Calculations on Cd2PdF8 (C2/m) with r2SCAN meta-GGA yield a conduction-band effective mass along b of 3.1 mₑ and an a-axis electron effective mass of 5.7 mₑ.

With r2SCAN+rVV10, we obtain for C14H40N6O16 (P-1) a ΔHf of -0.7 eV/atom.

Calculations on Li₂NpSe₃ (Cmmm, orthorhombic) with r2SCAN meta-GGA yield a density-of-states mass of conduction electrons of 9.2 mₑ, a conduction band effective density of states Nc at 300 K of 7e+20 cm⁻³, a separation between the lowest conduction band and the next one of the same spin of 0.01 eV, an effective mass of holes of 1.6 mₑ, a valence band DOS mass of 2.1 mₑ and a 300 K effective density of valence-band states NV of 7.5e+19 cm⁻³.

Calculations on CrNb₄S₈ (P6₃/mmc, hexagonal) with r2SCAN meta-GGA yield a K0 of 84 GPa.

Calculations on WRuB (C2/m, monoclinic) with r2SCAN meta-GGA yield an average Bader charge of W of 0.89 e, an average Bader charge of Ru of -0.33 e and an average Bader charge of B of -0.56 e.

With r2SCAN meta-GGA, we obtain for Cs3Ir2H9 (P63/mmc) an average electron effective mass of 1.90 mₑ.

With r2SCAN+U, we obtain for Nb₄VO₁₂ (P1, triclinic) a niobium 4d occupation number per atom of 2.5, a mean energy of the filled niobium 4d states measured from the valence band edge of -4.64 eV, a vanadium 3d occupation number per atom of 2.9, a mean energy of the filled vanadium 3d states measured from the valence band edge of -3.38 eV, an oxygen 2p occupation number per atom of 4.8 and a mean energy of the filled oxygen 2p states measured from the valence band edge of -3.40 eV.

With r2SCAN+rVV10, we obtain for C13H13N5S (P-1) a principal EFG component Vzz at the S site of 21.3 ×10²¹ V/m², a ηQ(S) of 0.03, a magnitude of CQ(S) of 35.7 MHz and a highest NQR transition frequency for S of 17.9 MHz.

With r2SCAN meta-GGA, we obtain for Au₉In₄ (P4̄3m, cubic) an average Bader charge of Au of -0.39 e and an average Bader charge of In of 0.87 e.

With r2SCAN + SOC, we obtain for BaCoGa (P4/nmm, tetragonal) an orbital moment of Co for c-axis magnetisation of 0.066 Bohr magnetons and a μ_orb of Co (spins ∥ a) of 0.087 Bohr magnetons.

Calculations on Sr₃Ac₂UP₆ (C2/m, monoclinic) with r2SCAN+rVV10 yield an actinium 6d occupation number per atom of 2.0, an actinium 5f occupation number per atom of 0.4, a mean energy of the filled actinium 5f states measured from the valence band edge of -2.28 eV, a uranium 6d occupation number per atom of 3.0, a uranium 5f occupation number per atom of 2.7 and a mean energy of the filled uranium 5f states measured from the valence band edge of -0.65 eV.

Calculations on Rb₄CaU₃S₁₂ (Im3̄m, cubic) with r2SCAN+rVV10 yield an energy offset between the first and second valence bands of 0.00 eV.

Calculations on TiFe₂Pt₉ (P4/mmm, tetragonal) with r2SCAN meta-GGA yield an elastic stiffness C11 of 357 GPa, an elastic stiffness C12 of 200 GPa, an elastic stiffness C13 of 201 GPa, an elastic stiffness C33 of 353 GPa, an elastic stiffness C44 of 124 GPa and an elastic stiffness C66 of 126 GPa.

Calculations on EuTa₂O₆ (P4/mmm, tetragonal) with r2SCAN meta-GGA yield a rigidity modulus of 96.6 GPa, a Young's modulus of elasticity of 253 GPa, a Poisson's ratio σ of 0.31, a ρ of 8.23 g/cm3, a hydrostatic bulk modulus of 219 GPa and an A^U of 1.3.

With r2SCAN+rVV10, we obtain for C₈H₁₂Br₄ (P2₁/c, monoclinic) a volume per atom of 12 Å³ per atom. As measured, it has a volume of 12.15 Å³/atom (143 K, diffraction).

With r2SCAN meta-GGA, we obtain for Ca₃ZnIn₂ (Cmmm, orthorhombic) a principal EFG component Vzz at the Zn site of -1.24 ×10²¹ V/m², a ηQ(Zn) of 0.46, a magnitude of CQ(Zn) of 3.66 MHz, a highest NQR transition frequency for Zn of 1.06 MHz, a principal EFG component Vzz at the In site of 1.04 ×10²¹ V/m² and a ηQ(In) of 0.18.